First-principles data

* ordered Sc0.75In0.25N (Pmmn, No. 59): r2SCAN calculated largest energy gap near the Fermi level 0.985 eV, calculated energy of the lowest unoccupied state relative to the highest occupied state 0.985 eV
* Zn8S3Se3Te2 (P3m1), neutral S vacancy (site 2 of 3), 48-atom cell: HSE06 calculated largest energy gap near the Fermi level 1.190 eV, calculated energy of the lowest unoccupied state relative to the highest occupied state 1.190 eV
* ordered CdSe0.75Te0.25 (Amm2, No. 38), neutral interstitial selenium (Se_i), 32 atoms/cell: PBEsol calculated largest energy gap near the Fermi level 0.481 eV, calculated energy of the lowest unoccupied state relative to the highest occupied state 0.481 eV
* scheelite-type O4ScV (I41/a, No. 88), platinum-for-vanadium substitution (Pt_V), 1 out of 4: HSE06 calculated largest energy gap near the Fermi level 1.400 eV, calculated energy of the lowest unoccupied state relative to the highest occupied state 1.183 eV, total spin moment per cell 1 μ_B, maximum local spin moment 0.391 μ_B; vs experiment: undoped O4ScV (I41/amd): optical gap 3.49 eV (77 K, lowest band of the luminescence excitation spectrum)